## austenite (iron)
DFT (r2SCAN) results
energy of formation: 0.10 eV/atom

## CsBiF6 (cesium hexafluorobismuthate) (space group Fm-3m, #225)
DFT (r2SCAN) results
volume: 31.1 Å³/atom
lab value: CsBiF6 (R-3): volume = 18.78 Å³/atom (diffraction)

## Fe2SiO4 (iron orthosilicate) (space group Pnma, #62)
r²SCAN+U results
largest altermagnetic splitting: 0.03 eV
mean altermagnetic splitting: 0.004 eV
lead of the best altermagnetic order over the best other: 1.7 meV per magnetic atom

## As1 Cl1 Te1 (space group P63mc, #186)
r²SCAN+D4 results
calculated excess of a free layer's least direct gap over its band gap: 0.32 eV
depth of a free layer's highest filled level below the vacuum's: 6.39 eV
step in the vacuum level across a free layer: 1.76 eV
calculated excess of a free layer's band gap over the crystal's: 0.65 eV
net moment of a free layer: 0 μB per nm²

## Mg2 N5 S2 Sm3 (space group P4mm, #99)
r²SCAN+rVV10 results
density: 5.17 g/cm³

## K3 O10 Sc3 Zr2 (space group Ama2, #40)
r²SCAN+rVV10 results
density: 3.56 g/cm³
energy above competing phases: 25 meV/atom
cohesive energy: 6.42 eV/atom

## K2SO4 (space group Fd-3m)
DFT (r2SCAN) results
volume: 14.8 Å³/atom
lab value: K2SO4 (Pnma): volume = 15.17 Å³/atom (50 K, diffraction)

## PbMgF6 (space group R-3)
hybrid DFT (HSE06) results
volume: 15.1 Å³/atom
lab value: volume = 13.88 Å³/atom (diffraction)

## K2Cu2GeS4 (space group I222)
hybrid DFT (HSE06) results
energy of formation: -0.77 eV/atom

## scandium aluminate perovskite (space group Pnma, #62)
r²SCANh results
calculated least direct gap: 6.40 eV
density: 4.32 g/cm³
energy above competing phases: 14 meV/atom
lab value: density = 4.28 g/cm³ (perovskite)

## NaMnFeH7 (space group Imm2)
DFT (PBE) results
largest atomic moment: 3.40 μB
magnetisation: 0.71 T
lead of parallel spins over the best other order: 3 meV per magnetic atom

## Ni2MnO4 (space group Cmmm)
r²SCAN+U results
density: 5.51 g/cm³
energy above competing phases: 23 meV/atom

## Cs2 I6 In1 Sb1 (space group Fm-3m, #225)
r²SCAN+rVV10 results
density: 4.53 g/cm³
energy above competing phases: 65 meV/atom
cohesive energy: 2.54 eV/atom
states at Fermi level: 0.00 per eV per atom

## Br8 K3 Na3 Tl2 (space group R-3m, #166)
r²SCAN+rVV10 results
calculated band gap: 2.87 eV

## MgMnS2 (space group Pnnm)
hybrid DFT (HSE06) results
calculated least direct gap: 3.06 eV

## Ca4N3 (space group Fd-3m)
DFT (r2SCAN) results
calculated band gap: 0.00 eV